{"compound": "Mn3Al2Si3O12", "space_group": "Ia-3d", "method": "BLYP", "spin contribution to the Mn magnetic moment [μB]": 4.26}
{"compound": "BaMn2Sb2", "space_group": "I4/mmm", "method": "rev-vdW-DF2", "spin contribution to the Mn magnetic moment [μB]": 3.61, "experiment": "ordered moment = 3.83 μB (tetragonal ThCr2Si2-type, single crystal, for Mn, 6 K, single-crystal neutron diffraction)"}
{"compound": "B20 MnSi", "method": "vdW-DF3-opt2", "spin contribution to the Mn magnetic moment [μB]": 0.94, "experiment": "ordered moment = 0.4 μB (cubic B20, for Mn, helimagnetic ordered state)"}
{"compound": "Mn7SiO12", "space_group": "I41/acd", "method": "LAK", "spin contribution to the Mn magnetic moment [μB]": 4.16}